Measurements on CdS (P63mc) find a volume of 25.12 Å³/atom (diffraction). According to DFT (PBEsol), wurtzite CdS has a volume per atom of 24.8 A^3/atom.